ScZrSnN (space group No. 187) / HSE06 hybrid DFT (remark: doubtful: it includes the strain energy of another functional's geometry) / heat of formation -1.3 eV atom⁻¹
Al5P2As2Sb (space group No. 44), at 2 GPa / M06-2X / calculated VBM–CBM gap 3.6 eV
Ir2Ni2GeSi (space group No. 99) / DFT (PBEsol) / bulk modulus B_0 248 GPa
CoNiCu (space group No. 99) / PBEsol+SOC / DOS near E_F (about ±0.2 eV) 1.108 states/eV per atom / maximum site-projected spin moment 1.673 μB / max. abs. orbital moment on a single atom 0.093 μB
LiLaTe2 (space group No. 156) / PET-OMat-S (machine-learned potential) / bulk modulus B_0 25 GPa
Y3C (space group No. 71) / rev-vdW-DF2 / cell volume per atom 25 A^3/atom
NaScPb2O6 (space group No. 146) / MACE-MPA-0 (machine-learned potential) / lowest zone-center optical phonon frequency (negative if imaginary) 107.2 cm⁻¹
LaIrNi (space group No. 187) / GAM (remark: without LO-TO splitting) / maximum zone-center phonon frequency (no LO-TO splitting) 232 cm⁻¹
Tl3TeBr (space group No. 12), +1.5% biaxial strain in the (100) plane / DFT (PBEsol) / cell volume per atom 35 A^3/atom
copper indium diselenide (space group No. 115) / N12 / cell volume per atom 24 A^3/atom [expt.: CuInSe2 (I-42d): volume 24.26 Å³/atom (diffraction)]
sodium aurate (space group No. 63) / HSE06 hybrid DFT / calculated VBM–CBM gap 2.9 eV
Bi2Sb4As3Se3 (space group No. 2) / MACE-MPA-0 (machine-learned potential) / isotropic shear modulus μ (Hill approximation) 14.54 GPa / Young's modulus (Voigt–Reuss–Hill average) 37.15 GPa / maximum zone-centre vibrational frequency of the computational cell 148.7 cm⁻¹ / Poisson's ratio (Hill) 0.277 / longitudinal sound velocity v_l (polycrystalline) 2.609 km/s / v_t (polycrystal) 1.448 km/s